DFT results

* Y(SeO3)Br (Pnma): r²SCAN theoretical minimum direct band gap 4.64 eV
* C12H13NO3 (P21): HSE06 theoretical minimum direct band gap 4.29 eV, theoretical E_g^SOC 4.27 eV
* ZnIn2Te2S2 (C2): r2SCAN+rVV10 theoretical minimum direct band gap 1.08 eV, theoretical E_g^SOC 1.01 eV
* BaU2O7 (I41/amd): HSE06 theoretical minimum direct band gap 4.04 eV, theoretical E_g^SOC 3.64 eV, theoretical lowest direct bandgap including spin-orbit interaction 3.64 eV
* EuCuTeF (P4/nmm): HSE06 theoretical minimum direct band gap 2.24 eV, theoretical E_g^SOC 1.98 eV
* orthorhombic perovskite SrHfO3 (Pnma): GW (G0W0@r2SCAN) theoretical minimum direct band gap 6.58 eV, Z factor at the valence band edge 0.77, quasiparticle residue at the bottom of the conduction band 0.83, theoretical E_g^SOC 6.47 eV, theoretical lowest direct bandgap including spin-orbit interaction 6.47 eV [experiment: SrHfO3 (Pnma): band gap 6.1 eV (film, spectroscopic ellipsometry)]
* CsFeVSe3 (P21/m): HSE06 theoretical minimum direct band gap 1.01 eV
* SnNbF7 (P21/m): HSE06 theoretical minimum direct band gap 4.48 eV, theoretical E_g^SOC 4.41 eV, theoretical lowest direct bandgap including spin-orbit interaction 4.46 eV
* La3ONS2 (C2/m): HSE06 theoretical minimum direct band gap 2.92 eV, theoretical E_g^SOC 2.91 eV
* RbPu(CO3)2 (C2/c): r2SCAN+U theoretical minimum direct band gap 1.79 eV, theoretical E_g^SOC 1.67 eV
* Pd2RhO6 (P42/mnm): HSE06 theoretical minimum direct band gap 0.48 eV
* Ba3ZnSb2O9 (P-3m1): HSE06 theoretical minimum direct band gap 2.04 eV, theoretical E_g^SOC 1.92 eV, theoretical lowest direct bandgap including spin-orbit interaction 2.00 eV
* Fr2NaYbF6 (Fm-3m): HSE06 theoretical minimum direct band gap 6.62 eV
* Gd2Zr2O7 pyrochlore: HSE06 theoretical minimum direct band gap 4.70 eV
* Fe2(PO4)3 (R-3c): HSE06 theoretical minimum direct band gap 0.39 eV
* Mg2SnSiN4 (I-42m): HSE06 theoretical minimum direct band gap 3.18 eV, theoretical E_g^SOC 2.67 eV, theoretical lowest direct bandgap including spin-orbit interaction 3.18 eV
* Fr3PaSe8 (I-42m): r2SCAN+rVV10 theoretical minimum direct band gap 1.64 eV, theoretical E_g^SOC 1.36 eV, theoretical lowest direct bandgap including spin-orbit interaction 1.40 eV
* orthorhombic Cu2MnGeSe4: HSE06 theoretical minimum direct band gap 1.32 eV [experiment: band gap 1.48 eV]
* Mg2Sc3TiS8 (R-3m): HSE06 theoretical minimum direct band gap 2.10 eV
* ZnMoO4·H2O (C2/c): HSE06 theoretical minimum direct band gap 4.96 eV, theoretical E_g^SOC 4.88 eV
* CaLa2Se4 (P2/m): HSE06 theoretical minimum direct band gap 2.02 eV, theoretical E_g^SOC 1.94 eV
* Cs6Po2Se (Immm): HSE06 theoretical minimum direct band gap 2.34 eV, theoretical E_g^SOC 1.77 eV, theoretical lowest direct bandgap including spin-orbit interaction 1.85 eV
* Cs2SbH (Pnma): HSE06 theoretical minimum direct band gap 1.83 eV, theoretical E_g^SOC 1.69 eV, theoretical lowest direct bandgap including spin-orbit interaction 1.77 eV
* Hg2MnF8 (C2/m): HSE06 theoretical minimum direct band gap 3.71 eV, theoretical E_g^SOC 3.53 eV
* Ge(SeO3)2 (P21/c): HSE06 theoretical minimum direct band gap 5.86 eV, theoretical E_g^SOC 5.82 eV [experiment: band gap 5.27 eV (powder, optical diffuse reflectance)]
* Be2Sn2AsP3 (C2): GW (G0W0@r2SCAN) theoretical minimum direct band gap 1.77 eV, Z factor at the valence band edge 0.78, quasiparticle residue at the bottom of the conduction band 0.79, theoretical E_g^SOC 1.63 eV, theoretical lowest direct bandgap including spin-orbit interaction 1.74 eV
* aragonite-type PrBO3: GW (G0W0@r2SCAN) (remark: 4f levels left out) theoretical minimum direct band gap 7.55 eV, Z factor at the valence band edge 0.79, quasiparticle residue at the bottom of the conduction band 0.85
* C8H15B9O2Ru (P21): HSE06 theoretical minimum direct band gap 4.24 eV, theoretical E_g^SOC 4.23 eV
* Ga4SnSe7 (Pc): HSE06 theoretical minimum direct band gap 2.72 eV, theoretical E_g^SOC 2.59 eV, theoretical lowest direct bandgap including spin-orbit interaction 2.62 eV [experiment: band gap 2.55 eV (monoclinic, single crystal), band gap 2.55 eV]
* C8H7EuO9S (P-1): HSE06 theoretical minimum direct band gap 2.68 eV
* TbFe(CN)6·4H2O (Cmcm): HSE06 (remark: 4f levels left out) theoretical minimum direct band gap 3.00 eV
* SrFePu2N4 (Cmcm): HSE06 theoretical minimum direct band gap 0.44 eV